Computed values

hexagonal Mn$_{3}$Ga was studied in r2SCAN, where its chroma C* equals 4, its color coordinate L* equals 74, its CIE a* equals 3, its CIELAB yellow-blue coordinate b* equals 2, its minimum plasma energy over polarizations equals 2.45 eV and its plasma frequency anisotropy ω$_{p}$,mid/ω$_{p}$,max along the principal axes equals 0.83. Within r2SCAN, In3Se4 in R-3m is found to have a mass density of 6.00 g/cc, a decomposition energy ΔE$_{d}$ (compound minus competing phases) of 37 meV per atom, a cohesion energy of 3.12 eV/atom and a total DOS at the Fermi energy of 0.14 per eV per atom. The (023) facet of Zr$_{3}$FeN in Cmcm, No. 63 was studied in r2SCAN, where its specific surface energy equals 2.0 J/m^2. Within r2SCAN, LaPd2 in Cmcm is found to have a mass density of 9.17 g/cc, a decomposition energy ΔE$_{d}$ (compound minus competing phases) of 22 meV per atom, a cohesion energy of 4.88 eV/atom and a total DOS at the Fermi energy of 0.43 per eV per atom. Ba$_{6}$Ag$_{2}$Zn in Fmmm, No. 69 was studied in r2SCAN, where its heat of formation equals -0.2 eV/atom. Within r²SCAN+U, MgV$_{2}$O$_{5}$ in Cmcm, No. 63 is found to have a magnetic moment of 0.0 μ_B/atom. Na2BaGeTe4 in #121 was studied in HSE06, where its computed band gap equals 0.8 eV. Within the Bethe-Salpeter equation (on r²SCAN's bands), C6H5ON2Cl in P21/c is found to have a lowest singlet exciton binding energy from the Bethe–Salpeter equation of 2.108 eV, a singlet–triplet exchange splitting of the lowest exciton of 695.0 meV, a f$_{osc}$ (first bright exciton, optimal polarization) of 0.9 per nm³, a total oscillator strength density of the lowest-lying bright exciton of 0.31 per nm³, an energy difference ΔE between the first non-dark singlet state and the lowest singlet state of 0.000 meV and a splitting between the lowest singlet and the lowest bright exciton of 343 meV. Within r²SCAN+rVV10, CaV2O6 in C2/m is found to have a heat of formation of -2.8 eV/atom. Experiment gives it a formation enthalpy of -2330 kJ/mol (298 K). Ti$_{5}$AlSb$_{2}$ in I4/mcm, No. 140 was studied in r²SCAN, from the optical spectrum, where its ω$_{p}$,intra equals 2.44 eV. Within derived from first-order quasi-harmonic phonons in HSE06 (with r²SCAN's k-mesh correction), defect chalcopyrite mercury gallium telluride is found to have a HSE06-calculated strength of the thermoelastic relaxation at 300 K of 6.69 parts per thousand. Zn3ScMo2O8 in P-1 was studied in r²SCAN+U, where its B$_{0}$ equals 167 GPa. CuCr$_{2}$O$_{4}$ (cupric chromite) in I4$_{1}$/amd, No. 141 was studied in r²SCAN+U, at 300 K with vibrations, where its r2SCAN+U volume at 300 K including vibrational effects equals 10.34 Å³/atom. When it is measured, the volume is 10.13 Å³/atom (295 K, diffraction). AgGaAl$_{2}$As$_{2}$Te$_{2}$ in P$\bar{4}$m2, No. 115 (carriers: electrons) was studied in PBEsol, with the gap widened to HSE06's, where its ion-clamped dielectric constant (E$_{g}$ increased to the HSE06 value) equals 8.6 and its ε$_{static}$ (E$_{g}$ widened to the HSE06 value) equals 10.6. Within r²SCAN's bands fitted to HSE06's (with spin-orbit coupling), K$_{3}$Cd$_{2}$SbO$_{6}$ in C2/m, No. 12 (temperature: 300, bands: hse06, carriers: electrons, doping: 19) is found to have a SOC-included HSE06 gap of the input bands of 3.32 eV. Within r²SCAN+U, the (100) facet of olivine magnesium orthogermanate is found to have a valence band maximum below the vacuum level of 5.9 eV.